{"formula": "cinnabar-type CdTe", "xc": "WC", "calculated band gap [eV]": 0.00, "observed": "CdTe (phase not stated): band gap = 1.5 eV (rounded value)"}
{"formula": "Mn6GaSn", "sg": "P-6m2", "xc": "DFT-PBEsol", "formation energy [eV per atom]": 0.09}
{"formula": "alpha-GaAsO4", "sg": "P3_121, trigonal", "case": "under biaxial strain of +2% in the (0001) plane", "xc": "DFT-PBE", "volume [Å³ per atom]": 15.1, "observed": "unstrained GaAsO4 (P3121): volume = 13.61 Å³/atom (173 K, diffraction)"}
{"formula": "ordered Ge0.375Si0.625", "sg": "Cmm2, orthorhombic", "xc": "Tersoff (force field)", "volume [Å³ per atom]": 21.0}
{"formula": "In4AlGaSe3S3", "sg": "Cm, monoclinic", "case": "under biaxial strain of +1% in the (001) plane", "xc": "PBE+D3(BJ)", "longest distance from Se to its first shell of neighbours [Å]": 2.688, "strain normal to the (001) plane [%]": -2.216}
{"formula": "AuTe2Cl", "sg": "Cmcm, orthorhombic", "case": "uniaxially strained by +1% along [100]", "xc": "r²SCAN+D3(BJ)", "calculated band gap [eV]": 0.00}
{"formula": "MgCuO2", "sg": "P4mm", "xc": "rev-vdW-DF2", "volume [Å³ per atom]": 13.1}
{"formula": "ScGe2SbTe5", "sg": "P3m1", "xc": "rev-vdW-DF2", "lattice constant a [Å]": 4.214, "lattice constant c [Å]": 17.08, "density [g/cm³]": 6.007, "mean distance to the nearest neighbour [Å]": 2.930, "shortest distance from Te to its first shell of neighbours [Å]": 2.885, "longest distance from Te to its first shell of neighbours [Å]": 3.265}
{"formula": "CdAs2 (cadmium arsenide)", "sg": "I4_122, tetragonal", "case": "under biaxial strain of +2% in the (001) plane", "xc": "DFT-PBEsol", "lowest optical phonon at the zone centre (negative if imaginary) [cm⁻¹]": 47.72}
{"formula": "Mg5In", "sg": "P-62m", "case": "+2.4% biaxial strain in the (0001) plane", "xc": "PET-MAD-S 1.6 (machine-learned potential)", "volume [Å³ per atom]": 23.1}
{"formula": "MnMoSi2", "sg": "P21", "xc": "MACE-MPA-0 (machine-learned potential)", "formation energy [eV per atom]": -0.41}
{"formula": "LiAg", "sg": "Pm-3m", "case": "on the lattice of ScAg", "xc": "DFT-PBEsol", "remark": "without LO-TO splitting", "highest zone-center phonon [cm⁻¹]": 227}
{"formula": "W2N (tungsten nitride)", "sg": "P-3m1, trigonal", "xc": "DFT-PBEsol", "volume [Å³ per atom]": 12.0}
{"formula": "YGaP2", "sg": "P-4m2", "xc": "DFT-r2SCAN", "formation energy [eV per atom]": -0.74}
{"formula": "ordered ZnS0.5Se0.5", "sg": "P3m1, trigonal", "case": "under biaxial strain of +1% in the (0001) plane", "xc": "Stillinger-Weber (force field)", "volume [Å³ per atom]": 21.6}
{"formula": "HfVO4 (hafnium vanadium oxide)", "sg": "Pmn2_1, orthorhombic", "xc": "revTPSS", "magnetic moment [μB per atom]": 0.17}